Simulation summary

trigonal Ga2TeSe in P3m1 | MACE-MPA-0+D3(BJ) (machine-learned potential) | volume per atom: 26.9 Å^3/atom
trigonal CdBeSeTe(11-20) surface in P3m1, 10.4 Å thin film | PBE | γ_surf: 0.21 J m⁻²
rock-salt hafnium nitride(001) surface, 4.5 Å thin film | r2SCAN | mean density of states in a window of roughly ±0.2 eV centred on EF: 0.431 states/eV per atom
trigonal PtNiAl3(11-20) surface in P3m1, 4.1 Å thin film | r2SCAN+rVV10 | γ_surf: 1.89 J m⁻²
trigonal TiMo3CN3 in P3m1 | r2SCAN | theoretical bandgap: 0.00 eV
tetragonal scandium tantalate in I4_1md | RPBE | hole effective mass (harmonic mean over directions): 2.304 m_e
tetragonal WSO2 in P4/mmm | PET-MAD-S 1.6 (machine-learned potential) (remark: doubtful: the cell and its end members may not have kept one structure) | mixing enthalpy with respect to Pm-3m WO3 and Pm-3m WS3: 9.460 meV/atom
NbMoS2Se2 in P-6m2, neutral Nb-on-Mo antisite, 24-atom cell | r2SCAN (remark: doubtful) | mean density of states in a window of roughly ±0.4 eV centred on EF: 0.490 states/eV per atom
half-Heusler ScPdSb, Cu_{i}^{×}, 24-atom supercell, referenced to the pure elements | r2SCAN | ΔEf: 1.46 eV
rhombohedral Al2TeSe in R3m, Te_{Se}^{×}, supercell of 28 atoms | PBE+D3(BJ) | theoretical max. energy gap near EF: 0.790 eV | theoretical energy of the lowest unoccupied state relative to the highest occupied state: 0.790 eV
orthorhombic Sc2InN3 in Immm, Ge_{N} (site 1 of 2), 1 out of 15 | SevenNet-l3i5 (machine-learned potential) | substitutional energy: 4.21 eV
MgZn3O4 in Pm, neutral O interstitial, 32-atom cell | PBEsol | largest host-atom relaxation distance: 0.772 Å
A15 Nb3Ga | PW91 | volume per atom: 17.4 Å^3/atom; vs expt.: volume 17.21 Å³/atom (diffraction)
CsKAgSbCl6 in F-43m | PBE | theoretical bandgap: 1.34 eV
orthorhombic Ge2TeSe in Pmc2_1, free-standing 2D crystal, 1 layer thick | GLLB-SC | theoretical lowest direct band-gap energy E_dir: 1.394 eV
cubic triiron silicide(110) surface in Fm-3m, 5.9 Å thin film | SevenNet-l3i5 (machine-learned potential) | γ_surf: 1.51 J m⁻²
monoclinic hafnium titanate(001) surface in P2/c, 10.2 Å thin film | r2SCAN | conduction band minimum below the vacuum level: 3.86 eV
BiSbSeTe2 in R3m | PBE+D3 | theoretical energy of the lowest unoccupied state relative to the highest occupied state: 0.131 eV
Zr2AlC MAX phase in P6_3/mmc | PBEsol | mean density of states in a window of roughly ±0.4 eV centred on EF: 0.430 states/eV per atom
Ti2CSn MAX phase, Ti_{Sn}^{×}, supercell of 32 atoms | LAK | mean density of states in a window of roughly ±0.4 eV centred on EF: 0.481 states/eV per atom
cubic PbBi in Fm-3m | PET-OMAD-S (machine-learned potential) | volume per atom: 32.7 Å^3/atom
trigonal TiSnSe4 in P-3m1, V_{Se}^{×} (next to 3 Ti), supercell of 24 atoms | rev-vdW-DF2 | mean density of states in a window of roughly ±0.4 eV centred on EF: 0.398 states/eV per atom
Mg2Cd2ZnTe5 in Cm, neutral Te vacancy (next to 1 Cd, 2 Mg and 1 Zn), 30-atom cell | r2SCAN | theoretical max. energy gap near EF: 2.027 eV | theoretical energy of the lowest unoccupied state relative to the highest occupied state: 2.027 eV
TaS2, P substituting for S in a sheet, 1 in 24 | r2SCAN | work function φ: 6.07 eV